First-principles data

Task: estimate the GGA-PBEsol result for orthorhombic MgZn$_{2}$Te$_{3}$ (space group Cmc2$_{1}$).
Answer: formation energy -0.5 eV/atom

Q: What does HSE give for TaZrVN3 (space group P3) (remark: doubtful: it includes the strain energy of another functional's geometry)?
A: The formation energy is -1.2 eV/atom.

Q: What does r²SCAN give for tetragonal HfZr$_{3}$O$_{8}$ (space group I$\bar{4}$2m)?
A: The modulus of rigidity (Hill average) is 69.60 GPa, the E$_{VRH}$ is 186.5 GPa, the highest zone-center phonon frequency of the computed cell is 712.7 cm-1, the mixing energy relative to HfO$_{2}$ and ZrO$_{2}$ in the P42/nmc structure is 0.805 meV/atom, the VRH Poisson's ratio is 0.339 and the isotropic aggregate V$_{P}$ is 6.326 km s⁻¹.

Q: What does r2SCAN+D3(BJ) give for monoclinic TiS$_{2}$Br$_{2}$ (space group C2/m)?
A: The calculated energy band gap is 1.1 eV.

Q: What does optB88-vdW give for orthorhombic zirconium monogermanide (space group Cmcm)?
A: The volume per atom is 19 Å³ per atom.

Task: estimate the GGA-PBEsol result for orthorhombic Ca$_{3}$CdO$_{4}$ (space group Pmmm).
Answer: bulk modulus K 121 GPa

Task: estimate the LDA result for monoclinic tin(II) bromide (space group C2/m) (uniaxially strained by -0.75% along [100]).
Answer: lowest Γ-point phonon frequency excluding acoustic modes (imaginary reported as negative) 30.32 cm-1

Experimentally, unstrained Si (Ia-3) has a volume of 18.26 Å³/atom (diffraction).
Task: estimate the GGA-PBEsol result for Si (space group Ia-3) (+0.5% biaxial strain in the (110) plane).
Answer: volume per atom 18 Å³ per atom

Task: estimate the SG4 result for trigonal Mg$_{5}$ZnTe$_{6}$ (space group P$\bar{3}$1m) (uniaxially strained by +2% along [0001]).
Answer: lowest Γ-point phonon frequency excluding acoustic modes (imaginary reported as negative) 50.19 cm-1

Q: What does r²SCAN give for tetragonal MgTaCo$_{2}$ (space group P4/mmm) ((001) biaxial strain, ε = +0.8%)?
A: The near-Fermi-level density of states (DOS, window half-width ≈ 0.2 eV) is 0.484 states/eV per atom, the mean magnitude of the group velocity on the Fermi surface is 3.861 10⁵ m/s, the spin polarisation of the electronic states near the Fermi level is 33.70 %, the largest on-site spin moment is 1.029 μB, the E$_{strained}$ − E$_{unstrained}$ is 1.822 meV/atom and the mean in-plane normal stress in the tension-positive convention is 2.518 GPa.

Task: estimate the r2SCAN+D3(BJ) result for monoclinic ZrTiTe$_{4}$ (space group P2/m).
Answer: lowest Γ-point phonon frequency excluding acoustic modes (imaginary reported as negative) 75.94 cm-1

Q: What does r²SCAN give for In2AlAs3 (space group P3m1)?
A: The volume per atom is 27 Å³ per atom.